compound, space group, system, method, calculated band gap [eV], measured
MoS3, #74, "+2% biaxial strain in the (001) plane, other dimensions held", r²SCAN-L, 0.00, -
Sc2CH2, #164, on the lattice of Sc2CF2, HSE06+D3(BJ), 0.43, -
Sr2Cr3As2O2, #119, at 12 GPa, HSE06, 0.00, -
Hf3TiIn, #44, +1% uniaxial strain along [100], TPSS, 0.00, -
CdHgSe2, Cm, -, HSE06, 0.68, -
delafossite AgAlO2, #166, "+1.5% biaxial strain in the (10-10) plane, other dimensions held", PBEsol, 1.32, "unstrained AgAlO2 (R-3m): optical gap = 3.6 eV (powder, diffuse reflectance)"
NbZrAg, #107, -, optPBE-vdW, 0.00, -
Cr3Si, #225, +0.8% uniaxial strain along [001], LDA, 0.00, "unstrained Cr3Si (A15, Pm-3n): band gap = 0 eV (metallic, no gap)"